Computed values

Formula  Symmetry  Case  Functional  Remark  Result  measured
NaCoF₃  Cmcm  -  HSE06  doubtful: the run may have ended in a false, metastable or unconverged electronic or spin state  theoretical largest energy gap near the Fermi level 4.734 eV; theoretical gap between the highest occupied and lowest unoccupied levels 4.734 eV  -
zinc blende MgTe  -  Bi_Mg center, on 1 of 16 sublattice sites  SCAN+rVV10  -  theoretical largest energy gap near the Fermi level 1.903 eV; theoretical gap between the highest occupied and lowest unoccupied levels 0.000 eV  undoped MgTe (F-43m): band gap 3.5 eV (quoted in the Experimental column of Table 1)
Cd₅HgTe₆  P1  Sb_Te center (site 3 of 3), on 1 of 18 sublattice sites  HSE06  -  theoretical largest energy gap near the Fermi level 1.036 eV; theoretical gap between the highest occupied and lowest unoccupied levels 0.000 eV  -
BaSn₂O₃  C2  -  DD-r²SCANH+SOC  -  theoretical largest energy gap near the Fermi level 3.001 eV; theoretical gap between the highest occupied and lowest unoccupied levels 3.001 eV  -
Cu₂CdSnTe₄  I4̄2m  -  HSE06  doubtful  theoretical largest energy gap near the Fermi level 0.749 eV  -
CdInGaSe₂Te₂  C2  S_Se center, on 1 of 10 sublattice sites  HISS+SOC  -  theoretical largest energy gap near the Fermi level 1.999 eV; theoretical gap between the highest occupied and lowest unoccupied levels 1.999 eV  -
pyrochlore-type La₂Zr₂O₇  -  P_O center (next to 4 La), on 1 of 28 sublattice sites  HSE06  -  theoretical largest energy gap near the Fermi level 2.760 eV; theoretical gap between the highest occupied and lowest unoccupied levels 1.474 eV; net μ_spin per cell 1 μB; max. atomic spin moment m_s 0.336 μB  -
Rb₂H₂SeO₂Cl₄  Cmc2₁  neutral Hᵢ center, calculated in a cell of 44 atoms  HSE06  doubtful: a hybrid seldom loses a moment, so this one has probably kept a false state from its start  theoretical largest energy gap near the Fermi level 2.186 eV; theoretical gap between the highest occupied and lowest unoccupied levels 0.000 eV; net μ_spin per cell 0.000 μB; max. atomic spin moment m_s 0.000 μB  -